MoZnN2(11-20) surface in No. 194, slab thickness = 5.8 Å
functional: DFT-r2SCAN
E_surf: 2.66 J/m^2

Sn3O4 in Pbam
functional: SevenNet-0 (machine-learned potential)
remark: doubtful: it relaxed to a cell whose proportions differ from the given one's by over 8%
formation energy: -1.43 eV/atom

Ti2Zr2MoC5 in R3m, neutral Ti-on-Zr antisite (site 1 of 2), 40-atom cell, from the pure elements
functional: AM05
remark: doubtful: it includes the strain energy of another functional's geometry
ΔEf: 0.20 eV

Sc3RhAl3Sn2 in P-62m, (10-10) surface, 6.0 Å film
functional: DFT-r2SCAN
E_surf: 1.16 J/m^2

V2Te3 in No. 148
functional: DFT-HSE06
remark: not the ground state; doubtful: the cell isn't fully relaxed
formation energy: -0.76 eV/atom

Rh4Co in I4/m, (110) surface, 8.3 Å film
functional: DFT-HSE06
remark: doubtful
workfunction: 4.29 eV

AlFe in No. 221
functional: EV93
D(E) averaged from about 0.4 eV below to about 0.4 eV above EF: 1.113 states/eV per atom
spin polarisation near the Fermi level: -69.81 %
largest local magnetic moment (spin contribution): 0.780 μB
observed: ordered moment 0 μB (for Fe)

ordered AlAs0.5Sb0.5 in No. 8, substitutional bismuth impurity at the antimony site (site 1 of 3), 1 out of 8
functional: DFT-r2SCAN
ΔE_sub: 0.55 eV

BaCaGa2Si2 in P63/mmc
functional: DFT-r2SCAN
lattice parameter along the a axis: 4.175 Å
unit-cell edge length c: 19.05 Å

ordered InP0.25As0.25Sb0.5(11-20) surface in No. 156, slab thickness = 6.6 Å
functional: DFT-r2SCAN
E_surf: 0.44 J/m^2

Sb2SnTeSe4 in No. 1
functional: HSE06+D3
volume: 35.4 Å^3/atom

stannite-type ZnCu2GeS4, substitutional chromium impurity at the germanium site, 1 out of 5
functional: r²SCAN+rVV10
calculated largest gap near EF: 0.564 eV
calculated E_LUMO − E_HOMO: 0.564 eV
observed: undoped ZnCu2GeS4 (stannite, I-42m): band gap 2.25 eV (300 K, direct)

Sc4Ir2Rh in R-3m, (0001) surface, 7.3 Å film
functional: PET-OMat-S (machine-learned potential)
E_surf: 0.99 J/m^2

PtZrSi in No. 186, substitutional nickel impurity at the platinum site, 1 out of 12
functional: DFT-HSE06
D(E) averaged from about 0.4 eV below to about 0.4 eV above EF: 0.194 states/eV per atom

SbAs3Te6 in No. 11, substitutional silicon impurity at the antimony site, 1 out of 4
functional: DFT (LDA)
remark: doubtful: it includes the strain energy of another functional's geometry
ΔE_sub: 0.69 eV

NbAu2Ag in Cm, neutral Nb vacancy, 36-atom cell, from the pure elements
functional: DFT-PBEsol
ΔEf: 1.50 eV